formula  symmetry  system  measured  functional  remark  result
MnFe3Co3  Fmm2  +1.2% [010] uniaxial strain  -  r²SCAN  -  lattice constant a 2.844 Å; lattice constant b 4.108 Å; lattice constant c 28.14 Å; density 8.067 g/cm³; mean distance to the nearest neighbour 2.442 Å; shortest distance from Co to its first shell of neighbours 2.424 Å
In4TeSeS2  P1  Cm ordering, 50% unlike pairs  -  HSE06+D3  -  lattice constant a 4.025 Å; lattice constant b 6.950 Å; lattice constant c 9.035 Å; density 4.976 g/cm³; mean distance to the nearest neighbour 2.578 Å
AgH2OCl  Pmma  -2% biaxial strain parallel to (001)  -  r²SCAN  -  lattice constant a 6.052 Å; lattice constant b 3.991 Å; lattice constant c 5.655 Å; density 3.922 g/cm³; mean distance to the nearest neighbour 1.535 Å; shortest distance from Cl to its first shell of neighbours 2.239 Å
Hf3FeCo2  P-3m1  -  -  PBEsol  -  lattice constant a 4.394 Å; lattice constant c 10.76 Å; density 13.09 g/cm³; mean distance to the nearest neighbour 2.681 Å; shortest distance from Hf to its first shell of neighbours 2.676 Å; longest distance from Hf to its first shell of neighbours 2.704 Å
LiNbO3-type MgTiO3  R3c  -1% biaxial strain parallel to (0001)  MgTiO3 (LiNbO3-type, R3c): a = 5.077, c = 13.716 Å (quenched from 21 GPa and 1600 °C, measured at ambient pressure, powder X-ray diffraction); unstrained MgTiO3 (rhombohedral, R-3): density 3.84 g/cm³  HSE06  -  lattice constant a 5.009 Å; lattice constant c 13.79 Å; density 3.994 g/cm³; mean distance to the nearest neighbour 1.875 Å; shortest distance from O to its first shell of neighbours 1.836 Å; longest distance from O to its first shell of neighbours 2.127 Å
Hf2NiCu3AlGa  P3m1  +0.75% biaxial strain parallel to (0001)  -  r²SCAN  -  lattice constant a 4.170 Å; lattice constant c 15.74 Å; density 9.851 g/cm³; mean distance to the nearest neighbour 2.525 Å; shortest distance from Ga to its first shell of neighbours 2.476 Å; longest distance from Ga to its first shell of neighbours 2.538 Å
MoTiCSi  R3m  at a pressure of 1.5 GPa  -  r²SCAN  -  lattice constant a 3.064 Å; lattice constant c 19.11 Å; density 5.897 g/cm³; mean distance to the nearest neighbour 2.241 Å; shortest distance from Mo to its first shell of neighbours 2.118 Å; longest distance from Mo to its first shell of neighbours 2.118 Å
Mn6S4SeTe  Cm  +1.5% [001] uniaxial strain  -  HSE06  not the ground state  lattice constant a 21.50 Å; lattice constant b 4.107 Å; lattice constant c 7.260 Å; density 3.667 g/cm³; mean distance to the nearest neighbour 2.494 Å; shortest distance from Se to its first shell of neighbours 2.583 Å
V6Cu3Ag  Amm2  +1% biaxial strain parallel to (100)  -  r²SCAN  -  lattice constant a 4.266 Å; lattice constant b 4.344 Å; lattice constant c 14.37 Å; density 7.537 g/cm³; mean distance to the nearest neighbour 2.546 Å; shortest distance from Ag to its first shell of neighbours 2.559 Å
InVO4  Cmcm  +1% biaxial strain in the (001) plane  InVO4 (Cmcm): a = 5.765, b = 8.542, c = 6.592 Å (on the paper's own axes); unstrained InVO4 (phase not stated): density 4.61 g/cm³ (crystalline phase)  HSE06  -  lattice constant a 5.777 Å; lattice constant b 8.668 Å; lattice constant c 6.609 Å; density 4.611 g/cm³; mean distance to the nearest neighbour 1.770 Å; shortest distance from In to its first shell of neighbours 2.146 Å
ordered Si1.5Ge0.5C3  Cm  +1.2% [100] uniaxial strain  -  r²SCAN  -  lattice constant a 10.27 Å; lattice constant b 3.013 Å; lattice constant c 7.422 Å; density 3.813 g/cm³; mean distance to the nearest neighbour 1.728 Å; shortest distance from Si to its first shell of neighbours 1.876 Å
Pt5NiGeSi2  I-4m2  -  -  r²SCAN  -  lattice constant a 3.913 Å; lattice constant c 18.12 Å; density 13.93 g/cm³; mean distance to the nearest neighbour 2.441 Å
Ag2ZnSnSTe3  Cm  +1% biaxial strain parallel to (001)  -  PBEsol  -  lattice constant a 8.537 Å; lattice constant b 8.757 Å; lattice constant c 7.489 Å; density 5.859 g/cm³; mean distance to the nearest neighbour 2.523 Å; shortest distance from Zn to its first shell of neighbours 2.361 Å
KNaSr2Cl6  R3  +1.5% [11-20] uniaxial strain  -  HSE06  -  lattice constant a 7.449 Å; lattice constant c 19.63 Å; density 2.352 g/cm³; mean distance to the nearest neighbour 2.898 Å; shortest distance from Sr to its first shell of neighbours 2.868 Å; longest distance from Sr to its first shell of neighbours 2.944 Å
NbAlMo6  P4/mmm  -  -  r²SCAN  -  lattice constant a 4.461 Å; lattice constant c 6.357 Å; density 9.128 g/cm³; mean distance to the nearest neighbour 2.731 Å; shortest distance from Al to its first shell of neighbours 2.754 Å; longest distance from Al to its first shell of neighbours 2.754 Å
V3RhPt4  Amm2  -  -  r²SCAN  -  lattice constant a 4.385 Å; lattice constant b 5.408 Å; lattice constant c 9.545 Å; density 15.20 g/cm³; mean distance to the nearest neighbour 2.670 Å; shortest distance from Pt to its first shell of neighbours 2.661 Å
KLaSn2O6  I-42m  +2% biaxial strain parallel to (001)  -  r²SCAN  -  lattice constant a 5.785 Å; lattice constant c 8.150 Å; density 6.227 g/cm³; mean distance to the nearest neighbour 2.174 Å; shortest distance from O to its first shell of neighbours 2.038 Å; longest distance from O to its first shell of neighbours 2.095 Å
L12 PuPt3  -  -  a = 4.103 Å (AuCu3 type)  PBEsol  -  lattice constant a 4.078 Å; density 20.31 g/cm³; mean distance to the nearest neighbour 2.883 Å
MgTiF6  P-31c  -3% [0001] uniaxial strain  -  HSE06  -  lattice constant a 5.058 Å; lattice constant c 8.925 Å; density 3.127 g/cm³; mean distance to the nearest neighbour 1.883 Å; shortest distance from Mg to its first shell of neighbours 1.990 Å; longest distance from Mg to its first shell of neighbours 1.990 Å
La2Ni4Sb2CN  C2/m  +0.75% [010] uniaxial strain  -  r²SCAN  -  lattice constant a 12.01 Å; lattice constant b 3.990 Å; lattice constant c 6.946 Å; density 7.802 g/cm³; mean distance to the nearest neighbour 2.134 Å; shortest distance from N to its first shell of neighbours 1.898 Å
In2Ga2ZnCuO8  Pm  -2% [010] uniaxial strain  -  r²SCAN  -  lattice constant a 5.882 Å; lattice constant b 3.296 Å; lattice constant c 8.626 Å; density 6.391 g/cm³; mean distance to the nearest neighbour 1.972 Å; shortest distance from O to its first shell of neighbours 1.913 Å
MnZn3Te4  R3m  parallel spins  -  PBEsol  -  lattice constant a 8.633 Å; lattice constant c 10.57 Å; density 5.558 g/cm³; mean distance to the nearest neighbour 2.639 Å
Ni2PdSn2  P3m1  +1.5% biaxial strain parallel to (0001)  -  r²SCAN  -  lattice constant a 4.291 Å; lattice constant c 5.224 Å; density 9.192 g/cm³; mean distance to the nearest neighbour 2.551 Å; shortest distance from Sn to its first shell of neighbours 2.481 Å; longest distance from Sn to its first shell of neighbours 2.891 Å
SiHF3  P6_3  at a pressure of 2 GPa  -  HSE06+D3  -  lattice constant a 5.849 Å; lattice constant c 4.414 Å; density 2.187 g/cm³; mean distance to the nearest neighbour 1.523 Å; mean distance from the F site to its first shell of neighbours 1.579 Å